Computed values

Task: estimate the HSE06@PBE result for a (110)-oriented zinc-blende BP surface (16.1 Å film).
Answer: electron affinity χ 4.7 eV

Q: What does GGA-PBEsol give for a (010)-oriented ordered GeS0.5Te0.5 surface (Cm) (9.9 Å film)?
A: The electron affinity χ is 4.2 eV.

Task: estimate the r²SCAN result for a (010)-oriented Al2GaAs3 surface (Imm2) (6.1 Å film).
Answer: electron affinity χ 4.8 eV

Q: What does LDA give for a two-dimensional structure of 2H-WS2 (3 layers)?
A: The electron affinity χ is 4.3 eV.
Experiment gives WS2 (R3m) an electron affinity of 3.62 eV (film, 1 layer, inverse photoemission with UPS).